Calculated properties

According to MS2, cubic La2 O6 Ti1 V1 [Fm3̄m] has a computed band gap of 0.00 eV.
According to HSE06, cubic In3 Na1 P4 Sr1 [P4̄3m] (biaxially strained by +2% in the (001) plane) has a computed band gap of 0.80 eV.
According to LDA, rhombohedral Mn1 Se1 [R3̄m] (biaxially strained by +2% in the (112̄0) plane) (remark: doubtful: the gap is so narrow that the bands may be crossed or inverted) has a computed band gap of 0.03 eV. In the lab, unstrained Mn1 Se1 (NaCl type, Fm-3m) shows a band gap of 2.5 eV.
At the LDA level, trigonal N3 Ti2 Zr1 [P3̄m1] (2.5 GPa) shows a computed band gap of 0.00 eV.
At the vdW-DF-cx level, trigonal Ga2 Se1 Te1 [P3m1] (biaxially strained by -1.6% in the (0001) plane) shows a computed band gap of 0.75 eV. Experiment gives GaTe0.5Se0.5 (alloy, monoclinic, C2/m) a band gap of 1.8 eV (nanostructure, photoluminescence).
According to PBE+D3(BJ), trigonal Al2 As6 Ga3 In1 [P31m] has a computed band gap of 0.48 eV.
At the PBE+D3(BJ) level, W3MoS2Se6 [P3m1] shows a computed band gap of 0.76 eV.
According to optB88-vdW, In2GaAl2P5 [Cm] has a computed band gap of 1.64 eV.